Crystal & Space group & System & Theory & Remark & Result & observed \\
\hline
sphalerite ZnTe & - & (001)-plane biaxial strain: -0.8% & GW (G0W0@PBE) & - & calculated smallest direct gap 2.287 eV & unstrained ZnTe (F-43m): band gap 2.39 eV (2 K) \\
Si5C3Ge2 & I-4m2 & +1.5% biaxial strain in the (001) plane & r2SCAN & - & volume 14 Å³ per atom & - \\
Cd2TeS & P4/mmm & - & PBEsol & - & calculated band gap 0.0 eV & - \\
monoclinic ordered Al$_{0.5}$Ga$_{0.5}$As & No. 9 & - & PBEsol & - & density 4.452 g/cm³; mean distance to the nearest neighbour 2.458 Å; lattice constant a 8.019 Å; lattice constant b 13.89 Å; lattice constant c 7.723 Å; β of the conventional cell 121.2 ° & - \\
orthorhombic MnGeO$_4$ & No. 65 & - & PBEsol & not the ground state; doubtful: it includes the strain energy of another functional's geometry & energy of formation -1.8 eV per atom & - \\
rhombohedral InAl$_4$AsSb$_4$ & No. 160 & - & MACE-MPA-0 (machine-learned potential) & - & lowest optical phonon at the zone centre (negative if imaginary) 30.34 cm⁻¹ & - \\
Mo3SnS8 & - & sheet & vdW-DF-C09 & doubtful & work function 5.8 eV & - \\
trigonal Ba$_3$ZrHf$_2$O$_9$ & No. 164 & - & PBEsol & - & calculated smallest direct gap 3.542 eV & - \\
trigonal SrGeCO & No. 156 & - & r²SCAN+rVV10 & - & volume 19 Å³ per atom & - \\
tetragonal YAlO$_3$ & No. 140 & - & r2SCAN & - & calculated band gap 4.2 eV & - \\
orthorhombic ZnSiN$_2$ & - & (010)-plane biaxial strain: +1.6% & PBEsol & - & volume 10 Å³ per atom & - \\
Cd6S3SeTe2 & P3m1 & -0.75% uniaxial strain along [11-20] & PBEsol & - & lattice constant a 4.314 Å; lattice constant c 21.18 Å; density 5.408 g/cm³; mean distance to the nearest neighbour 2.606 Å; shortest distance from Se to its first shell of neighbours 2.620 Å; longest distance from Se to its first shell of neighbours 2.639 Å & - \\
rutile HfO2 & P42/mnm & at 9 GPa & PET-OMat-S (machine-learned potential) & - & volume 12 Å³ per atom & HfO2 (P21/c) at ambient pressure: volume 11.53 Å³/atom (diffraction) \\
orthorhombic HfTi$_2$TaO$_8$ & No. 65 & - & LDA & - & net moment 0.0 μB per atom & - \\
monoclinic TiSiO$_4$ & No. 3 & under biaxial strain of +3.6% in the (001) plane, other dimensions fixed & PBE & doubtful & hole mass (harmonic mean over directions) 2.529 m_e & - \\
tetragonal Na$_2$HgO$_2$ & No. 139 & shear strain of +3.6% between the [100] and [001] directions & LDA & doubtful & lowest optical phonon at the zone centre (negative if imaginary) 105.7 cm⁻¹ & - \\